Simulation summary

hcp cobalt [P6$_3$/mmc]; DFT-PBEsol; atomic volume: 10.3 Å³/atom [experiment: volume 11.08 Å³/atom (diffraction)]
NiZnSb [F-43m], Au substituting for Ni, 1 in 8; DFT-PBE (remark: doubtful: it includes the strain energy of another functional's geometry); substitution energy: 0.51 eV
zinc-blende BiTl, (110) facet, 9.9 Å slab; DFT-PBE; electron work function: 4.20 eV
MoSSe [P6$_3$mc], nanosheet, 1-layer; LDA (VWN) (remark: doubtful); electron effective mass m*: 0.54 m_e
GeBi$_2$Te$_4$ [R3m], nanosheet, 1-layer; DFT-HSE06; calculated E$_{gap}$: 0.55 eV [experiment: bulk GeBi2Te4 (alloy, R-3m): band gap 0.18 eV (10 K, photon-energy-dependent ARPES)]
ordered HfSe$_{0.75}$S$_{1.25}$ [Cm], nanosheet, 3-layer-thick film; r2SCAN+rVV10; ionization potential: 6.22 eV
ZrO2 [Pca21], (100) surface, 10.5 Å film; PW91 (remark: doubtful: it includes the strain energy of another functional's geometry); specific surface energy: 1.24 J/m^2 [experiment: ZrO2 (amorphous): mean surface energy 0.5 J/m² (surface in air, drop solution calorimetry)]
covellite copper monosulfide [P6$_3$/mmc], silver-on-copper substitution (3-fold site), x_Ag = 16.7%; DFT-PBEsol; a-axis length: 3.848 Å; lattice constant c: 16.09 Å; average distance from the impurity site to the 3 nearest atoms: 2.222 Å; ΔV$_{atom}$/V$_{atom}$: 5.067 %
Ti4AlGeC2 [P-6m2], Si substituting for Ge, 1 in 4; DFT (LDA); DOS within ~0.4 eV of E$_F$: 0.387 states/eV per atom
B2 nickel monoaluminide [Pm$\bar{3}$m], gallium-on-aluminum substitution, x_Ga = 3.12%; DFT-r2SCAN; a-axis length: 2.864 Å; average distance from the impurity site to the 8 nearest atoms: 2.480 Å; ΔV$_{atom}$/V$_{atom}$: 0.082 %
calcium acetylide-I, (110) facet, 16.2 Å slab; LAK (remark: doubtful: it includes the strain energy of another functional's geometry); specific surface energy: 0.47 J/m^2
Al$_2$NiMn [P4/mmm], (110) facet, 5.9 Å slab; DFT (LDA); total magnetic moment per atom: 0.65 μB/atom
ordered InP$_{0.5}$Sb$_{0.5}$ [R3m], (11$\bar{2}$0) facet, 6.6 Å slab; DFT-PBEsol; specific surface energy: 0.52 J/m^2
BeSiCS, nanosheet; vdW-DF-cx (remark: doubtful); ionization potential: 4.95 eV
CuGaI4 [C2/m]; DFT (LDA); atomic volume: 29.8 Å³/atom [experiment: CuGaI4 (I-4): volume 35.91 Å³/atom (diffraction)]
AlInZnS$_4$ [R3m], neutral indium antisite on the zinc site, 28 atoms per supercell, pure elements as reference; revPBE (remark: doubtful: it includes the strain energy of another functional's geometry); formation enthalpy: 1.30 eV
TiHf$_2$CN$_2$ [P3m1]; DFT-PBEsol; DOS within ~0.4 eV of E$_F$: 0.297 states/eV per atom
CO$_2$ (carbon dioxide) [P3$_1$21], (0001) facet, 6.1 Å slab; DFT-r2SCAN (remark: doubtful: it includes the strain energy of another functional's geometry); specific surface energy: -0.80 J/m^2
SiC (silicon carbide) [P3m1], nitrogen-on-carbon substitution (site 4 of 5), substitution level 1/20; revTPSS (remark: doubtful); cell spin magnetic moment: 0.103 Bohr magnetons; highest spin magnetic moment among all atomic sites: 0.004 Bohr magnetons
AuCu4Al5 [Cm], (010) surface, 8.2 Å film; DFT-PBEsol; electron work function: 4.78 eV
HfTa2NbC4 [C2/m], (010) surface, 4.8 Å film; DFT-r2SCAN; electron work function: 3.89 eV
WTi [Cmmm]; SevenNet-l3i5 (machine-learned potential); formation energy: -0.07 eV per atom
pyrite-type platinum diantimonide, neutral platinum antisite on the antimony site, periodic cell with 24 atoms; DFT-r2SCAN; DOS within ~0.4 eV of E$_F$: 0.222 states/eV per atom
NiCoB [Ima2]; DFT-PBE; atomic volume: 8.7 Å³/atom